DFT results

formula  symmetry  theory  result  experiment
tetragonal thallium monoselenide  I4/mcm  DFT-r2SCAN  cohesive energy 2.68 eV per atom  -
BaV2O6·H2O  P212121  PBE0  V/N 14.0 Å^3/atom  -
RbCuZrSe3 (rubidium copper zirconium selenide)  Cmcm  MS2  V/N 25.2 Å^3/atom  -
Ba3MgNb2O9 (barium magnesium niobate)  P-3m1  revPBE+D3  total (electronic + ionic) dielectric constant 43.5  static permittivity 31 (ceramic, at microwave frequency)
rocksalt cesium fluoride  -  r2SCAN+D3  E_f -2.90 eV per atom  formation enthalpy -530.8 kJ/mol (B1, 298 K)
kagome metal Bi5Ti3Cs  -  optB88-vdW  bulk elastic modulus 29 GPa  -
La5Ge3  P63/mcm  rVV10  cell parameter a 9.085 Å; cell parameter along the c axis 6.963 Å  a = 8.96, c = 6.8 Å (hexagonal)
Fe2TiO4 (iron orthotitanate)  Imma  DFT (LDA)  V/N 9.9 Å^3/atom  Fe2TiO4 (Fd-3m): volume 11.14 Å³/atom (diffraction)